Compound  Space group  Theory  Volume per atom [Å³ per atom]  experiment
Hf1 O8 Ti1 Zr2  C222  r²SCAN  13.5  -
Ta2W2C3N  Fmm2  PBE  10.9  -
InAl3Ga2N6  Pm  PBE  11.8  -
palladium thiophosphate  P-3m1  PBE+D3(BJ)  22.3  volume 22.54 Å³/atom (diffraction)